Lattice constant a: theory against experiment

LaMo6S8 (R-3). Calculations give 9.201 Å with DFT (r2SCAN) and 9.195 Å with DFT-PBE. Experiment gives 9.12 Å (rhombohedral, hexagonal axes).

double perovskite Sr2CoOsO6 (I4/m). Calculations give 5.475 Å with DFT-PBEsol and 5.496 Å with DFT (r2SCAN). Measurements give 5.548 Å (double perovskite).

PtHgF6 (R-3). Calculations give 5.148 Å with DFT-PBEsol, 5.127 Å with DFT (r2SCAN) and 5.3 Å with hybrid DFT (HSE06). In the lab it is 5.132 Å (LiSbF6 type) and 5.13 Å (LiSbF6 type, powder).

KPd2O3 (R-3m). Calculations give 6.127 Å with DFT (r2SCAN), 6.116 Å with DFT-PBEsol and 6.228 Å with DFT-PBE. Measurements give 6.073 Å (293 K, diffraction).